Simulation summary

At the DFT-LDA level, B2 YAu in Pm-3m shows a volume of 21.7 Å³ per atom. Measurements on YAu (Pm-3m) find a volume of 22.54 Å³/atom (diffraction).
According to DFT (PBEsol), NbMo4 in R-3m has a volume of 15.7 Å³ per atom.
According to OFR2, InYAl in P63/mmc has a volume of 22.4 Å³ per atom.
According to DFT (PBEsol), Ru2Pt in #71 has a volume of 13.9 Å³ per atom.
According to r2SCAN meta-GGA, SrMg2N2 in #164 (+1% biaxial strain in the (0001) plane) has a volume of 14.5 Å³ per atom.
According to SOGGA11, Co5NiPt3 in P31m has a volume of 13.1 Å³ per atom.
According to MACE-MPA-0 (machine-learned potential), ScIn2YN4 in #160 has a volume of 13.2 Å³ per atom.
At the r2SCAN meta-GGA level, LaMn2Si2 in I4/mmm (remark: doubtful) shows a volume of 17.4 Å³ per atom. When it is measured, the volume is 17.96 Å³/atom (diffraction).
According to r²SCAN+D3(BJ), In2Al2As3Bi in #38 has a volume of 27.3 Å³ per atom.
According to r2SCAN meta-GGA, ordered CaGeP0.5As1.5 in #5 has a volume of 25.0 Å³ per atom.
According to r²SCAN+SOC, hexagonal Ni3Sn (-1.2% uniaxial strain along [1-100]) has a volume of 12.5 Å³ per atom. As measured, unstrained Ni3Sn (P63/mmc) has a volume of 12.89 Å³/atom (diffraction).
At the HSE06 hybrid DFT level, CuCd2InS4 in #121 shows a volume of 23.5 Å³ per atom.
According to HISS+SOC, In4As2NP in Cm (+1% uniaxial strain along [001]) has a volume of 23.6 Å³ per atom.
According to PET-OMAD-S (machine-learned potential), Y2ZnAl3 in #156 has a volume of 20.2 Å³ per atom.
According to r²SCAN+SOC, Ti2W in #63 has a volume of 16.5 Å³ per atom.
According to DFT (PBEsol), In6GaAs3Sb4 in Cm (at 4 GPa) has a volume of 28.7 Å³ per atom.
According to HSEsol, W2IrRu in #123 has a volume of 14.4 Å³ per atom.
According to rigid-ion Morse (force field), SrCa2O3 in #164 has a volume of 14.6 Å³ per atom.
At the DFT (PBEsol) level, Cd3PbSeTe3 in #160 shows a volume of 35.0 Å³ per atom.
According to optB86b-vdW, NiCuTe in #216 has a volume of 16.7 Å³ per atom.
At the SG4 level, ZrRhNiCu in #47 (+1.5% uniaxial strain along [001]) shows a volume of 13.9 Å³ per atom.
At the PET-OMAD-S (machine-learned potential) level, AuO in #131 shows a volume of 14.7 Å³ per atom.
According to LDA+SOC, K2AgIrH6 in P-3m1 has a volume of 14.0 Å³ per atom.
According to rev-vdW-DF2+U, ZrTiGe2O8 in Immm has a volume of 10.9 Å³ per atom.